crystal, space group, system, measured, theory, remark, result
GeSiO4, C2, -1.6% biaxial strain in the (001) plane, -, DFT-LDA, -, lattice constant a 4.814 Å; lattice constant b 8.730 Å; lattice constant c 8.300 Å; density 3.137 g/cm³; mean distance to the nearest neighbour 1.641 Å; shortest distance from Si to its first shell of neighbours 1.603 Å
InAl5, C2/m, +4.5% [001] uniaxial strain, -, DFT (PBE), -, lattice constant a 5.148 Å; lattice constant b 8.804 Å; lattice constant c 5.227 Å; density 3.752 g/cm³; mean distance to the nearest neighbour 2.889 Å; shortest distance from Al to its first shell of neighbours 2.859 Å
RbIn2CoF10, Pmma, -, -, PBE+U, -, lattice constant a 8.046 Å; lattice constant b 7.740 Å; lattice constant c 6.709 Å
ε-InSe, P-6m2, -, "a = 4.005, c = 16.64 Å (X-ray diffraction); InSe (phase not stated): density 5.55 g/cm³", PBE+D3(BJ), -, lattice constant a 4.024 Å; lattice constant c 16.56 Å; density 5.543 g/cm³; mean distance to the nearest neighbour 2.655 Å; shortest distance from In to its first shell of neighbours 2.655 Å; longest distance from In to its first shell of neighbours 2.782 Å
SrBi2Ta2O9 (strontium bismuth tantalum oxide), I4/mmm, at 4 GPa, "SrBi2Ta2O9 (Cmc21) at ambient pressure: density 8.801 g/cm³ (from XRD lattice parameters); SrBi2Ta2O9 (I4/mmm) at ambient pressure: a = 3.927, c = 25.142 Å (diffraction)", DFT (r2SCAN), -, lattice constant a 3.892 Å; lattice constant c 24.22 Å; density 9.156 g/cm³; mean distance to the nearest neighbour 2.095 Å; shortest distance from Bi to its first shell of neighbours 2.292 Å; longest distance from Bi to its first shell of neighbours 2.292 Å
ordered Sn0.25Si0.25Ge0.5, I-42d, "biaxial ε_∥ = +3%, (001) plane", -, DFT (PBEsol), -, lattice constant a 5.998 Å; lattice constant c 11.26 Å; density 4.789 g/cm³; mean distance to the nearest neighbour 2.491 Å; shortest distance from Sn to its first shell of neighbours 2.668 Å; longest distance from Sn to its first shell of neighbours 2.668 Å
C14 YOs2, P63/mmc, -, "a = 5.307, c = 8.786 Å (MgZn2 type (C14))", DFT (r2SCAN), -, lattice constant a 5.267 Å; lattice constant c 8.930 Å; density 14.53 g/cm³; mean distance to the nearest neighbour 2.768 Å
zinc-blende iron mononitride, -, at 3 GPa, FeN (F-43m) at ambient pressure: a = 4.307 Å (diffraction), DFT (PBE), doubtful, lattice constant a 4.235 Å; density 6.109 g/cm³; mean distance to the nearest neighbour 1.834 Å; shortest distance from Fe to its first shell of neighbours 1.834 Å; longest distance from Fe to its first shell of neighbours 1.834 Å; change in volume -1.074 %
NiFe, C2/m, -3% [010] uniaxial strain, "unstrained NiFe (tetrataenite, P4/mmm): density 8.28 g/cm³", DFT (PBE), -, lattice constant a 9.410 Å; lattice constant b 2.433 Å; lattice constant c 4.433 Å; density 8.497 g/cm³; mean distance to the nearest neighbour 2.433 Å; shortest distance from Fe to its first shell of neighbours 2.433 Å
MoSnS4, Cmmm, at 2 GPa, -, DFT (r2SCAN), -, lattice constant a 7.969 Å; lattice constant b 8.069 Å; lattice constant c 3.867 Å; density 4.580 g/cm³; mean distance to the nearest neighbour 2.409 Å; shortest distance from S to its first shell of neighbours 2.363 Å
Li2In3Sn2Pb, Pmmm, "biaxial ε_∥ = +0.75%, (001) plane", -, DFT (PBE), -, lattice constant a 4.567 Å; lattice constant b 4.752 Å; lattice constant c 9.304 Å; density 6.604 g/cm³; mean distance to the nearest neighbour 3.235 Å; shortest distance from Pb to its first shell of neighbours 3.295 Å
Ga5Te3S2, I4/mmm, at 4 GPa, -, PBE+D3(BJ), -, lattice constant a 3.896 Å; lattice constant c 27.54 Å; density 6.322 g/cm³; mean distance to the nearest neighbour 2.614 Å; shortest distance from Te to its first shell of neighbours 2.755 Å; longest distance from Te to its first shell of neighbours 2.793 Å
ordered CdS0.25Se0.25Te0.5, Pm, at 1.5 GPa, -, DFT (PBE), -, lattice constant a 6.230 Å; lattice constant b 4.435 Å; lattice constant c 8.899 Å; density 5.511 g/cm³; mean distance to the nearest neighbour 2.645 Å; shortest distance from Cd to its first shell of neighbours 2.551 Å
Mg6AuCu, P4/mmm, -, -, DFT (PBEsol), -, lattice constant a 4.163 Å; lattice constant c 8.548 Å; density 4.555 g/cm³; mean distance to the nearest neighbour 2.944 Å
ordered Cd0.25Mg0.75S0.75Te0.25, P3m1, "biaxial ε_∥ = +1%, (0001) plane", -, DFT (r2SCAN), -, lattice constant a 4.228 Å; lattice constant c 13.47 Å; density 3.257 g/cm³; mean distance to the nearest neighbour 2.512 Å; shortest distance from S to its first shell of neighbours 2.445 Å; longest distance from S to its first shell of neighbours 2.566 Å
ordered Ge0.25Si0.75, C2/m, +1.5% [100] uniaxial strain, -, DFT (PBE), -, lattice constant a 13.19 Å; lattice constant b 3.914 Å; lattice constant c 6.767 Å; density 3.032 g/cm³; mean distance to the nearest neighbour 2.393 Å; shortest distance from Ge to its first shell of neighbours 2.418 Å
ordered Ba1.5Sr0.5Bi, Immm, "biaxial ε_∥ = -0.75%, (010) plane", -, DFT (PBE), -, lattice constant a 5.276 Å; lattice constant b 5.386 Å; lattice constant c 18.86 Å; density 5.684 g/cm³; mean distance to the nearest neighbour 3.601 Å; shortest distance from Ba to its first shell of neighbours 3.574 Å
TiTaAl2, P3m1, -1.2% biaxial strain in the (0001) plane, -, DFT (PBE), -, lattice constant a 2.905 Å; lattice constant c 27.69 Å; density 6.962 g/cm³; mean distance to the nearest neighbour 2.830 Å; shortest distance from Al to its first shell of neighbours 2.805 Å; longest distance from Al to its first shell of neighbours 2.905 Å
SnTiN2, R-3m, at 15 GPa, -, DFT (PBEsol), -, lattice constant a 3.008 Å; lattice constant c 17.05 Å; density 7.255 g/cm³; mean distance to the nearest neighbour 2.161 Å
LaCo2B2, I4/mmm, -, a = 3.617 Å (298 K), DFT (PBEsol), -, lattice constant a 3.565 Å; lattice constant c 10.13 Å; density 7.183 g/cm³; mean distance to the nearest neighbour 2.187 Å
Li2SnN2, P-3m1, +1% [0001] uniaxial strain, -, DFT (PBEsol), -, lattice constant a 3.253 Å; lattice constant c 5.495 Å; density 5.296 g/cm³; mean distance to the nearest neighbour 2.094 Å; shortest distance from N to its first shell of neighbours 2.055 Å; longest distance from N to its first shell of neighbours 2.250 Å
TiWS3Se, P3m1, "biaxial ε_∥ = +1.5%, (0001) plane", -, PBE+D3(BJ), -, lattice constant a 3.304 Å; lattice constant c 11.95 Å; density 5.980 g/cm³; mean distance to the nearest neighbour 2.447 Å; shortest distance from Ti to its first shell of neighbours 2.425 Å; longest distance from Ti to its first shell of neighbours 2.431 Å
AuAlZr2O6, Pmm2, at 5 GPa, -, DFT (PBEsol), -, lattice constant a 3.517 Å; lattice constant b 8.976 Å; lattice constant c 4.029 Å; density 6.560 g/cm³; mean distance to the nearest neighbour 1.970 Å
Rb2Ni6O7, Pnnm, -, -, PBE+U, -, lattice constant a 9.869 Å; lattice constant b 9.984 Å; lattice constant c 3.952 Å
Ga8Se7S, P3m1, -1.2% biaxial strain in the (0001) plane, -, PBE+D3(BJ), -, lattice constant a 3.706 Å; lattice constant c 31.79 Å; density 5.017 g/cm³; mean distance to the nearest neighbour 2.440 Å; shortest distance from Ga to its first shell of neighbours 2.377 Å; longest distance from Ga to its first shell of neighbours 2.459 Å
MgSO4 (anhydrous magnesium sulfate), Cmcm, "biaxial ε_∥ = -1%, (001) plane", "MgSO4 (Cmcm): a = 5.169, b = 7.868, c = 6.467 Å (4.2 K, neutron powder diffraction, on the paper's own axes); unstrained MgSO4 (Cmcm): density 2.93 g/cm³", DFT (r2SCAN), -, lattice constant a 5.120 Å; lattice constant b 7.796 Å; lattice constant c 6.475 Å; density 3.093 g/cm³; mean distance to the nearest neighbour 1.555 Å; shortest distance from Mg to its first shell of neighbours 1.995 Å
ordered W0.5Mo0.5SSe, Cm, "biaxial ε_∥ = +0.5%, (100) plane", -, PBE+D3(BJ), -, lattice constant a 25.44 Å; lattice constant b 3.229 Å; lattice constant c 5.589 Å; density 7.431 g/cm³; mean distance to the nearest neighbour 2.449 Å; shortest distance from Mo to its first shell of neighbours 2.407 Å
SnPb3, P3m1, at 0.5 GPa, -, DFT-LDA, -, lattice constant a 4.702 Å; lattice constant c 7.775 Å; density 8.259 g/cm³; mean distance to the nearest neighbour 2.878 Å; shortest distance from Pb to its first shell of neighbours 2.868 Å; longest distance from Pb to its first shell of neighbours 2.935 Å
ordered Hf0.25Zr0.5Ti0.25O2, P-42m, -1.5% [001] uniaxial strain, -, DFT (PBEsol), -, lattice constant a 5.068 Å; lattice constant c 4.958 Å; density 6.999 g/cm³; mean distance to the nearest neighbour 1.980 Å; shortest distance from Zr to its first shell of neighbours 2.104 Å; longest distance from Zr to its first shell of neighbours 2.292 Å
LiNb2VO8, Pmmn, -, -, PBE+U, -, lattice constant a 3.725 Å; lattice constant b 8.760 Å; lattice constant c 9.851 Å
Zr2CS MAX phase, P63/mmc, -1.2% biaxial strain in the (11-20) plane, "unstrained Zr2CS (P63/mmc): density 6.2 g/cm³; unstrained Zr2CS (hexagonal, P63/mmc): a = 3.4, c = 12.11 Å", DFT (r2SCAN), -, lattice constant a 3.403 Å; lattice constant c 12.06 Å; density 6.157 g/cm³; mean distance to the nearest neighbour 2.395 Å; shortest distance from C to its first shell of neighbours 2.303 Å; longest distance from C to its first shell of neighbours 2.325 Å
TiAgAl2, P4/mmm, at 4.5 GPa, -, DFT (PBE), -, lattice constant a 4.070 Å; lattice constant c 3.779 Å; density 5.562 g/cm³; mean distance to the nearest neighbour 2.777 Å; shortest distance from Ti to its first shell of neighbours 2.777 Å; longest distance from Ti to its first shell of neighbours 2.878 Å